{"formula": "cuprite red copper oxide", "case": "(110) biaxial strain, ε = +1%", "xc": "DFT (PBEsol)", "remark": "without LO-TO splitting", "highest zone-center phonon [cm-1]": 653, "experimental value": "unstrained Cu2O (cuprite, Pn-3m): highest zone-centre phonon = 605 cm⁻¹ (single crystal, infrared reflectance with Kramers-Kronig transformation)"}
{"formula": "SiSn", "sg": "P63mc, no. 186", "case": "(0001) biaxial strain, ε = -0.5%", "xc": "GFN1-xTB (tight binding)", "energy relative to the unstrained cell [meV/atom]": 0.402, "mean in-plane stress, positive in tension [GPa]": -0.490}
{"formula": "YGaAl2N4", "sg": "Pmm2, no. 25", "case": "+3.6% strain applied along the [010] axis", "xc": "DFT (PBEsol)", "volume [Å³/atom]": 12}
{"formula": "Cd4HgTe5", "sg": "Imm2, no. 44", "xc": "hybrid DFT (HSE06)", "calculated band gap [eV]": 1.2, "experimental value": "Cd4HgTe5 (alloy, F-43m): band gap = 1.05 eV (300 K, optical transmission)"}